Ba6In5N (R-3c): theory against experiment

### Lattice constant c
| source | value | notes |
|---|---|---|
| PBE | 44.67 Å | calculated |
| lab | 44.12 Å | 293 K, diffraction |

### Volume
| source | value | notes |
|---|---|---|
| PBE | 36.84 Å³/atom | calculated |
| r2SCAN+rVV10 | 35.73 Å³/atom | calculated |
| PET-OMat-S (machine-learned potential) | 37.18 Å³/atom | calculated |
| lab | 35.98 Å³/atom | 293 K, diffraction |

### Lattice constant a
| source | value | notes |
|---|---|---|
| PBE | 8.28 Å | calculated |
| lab | 8.234 Å | 293 K, diffraction |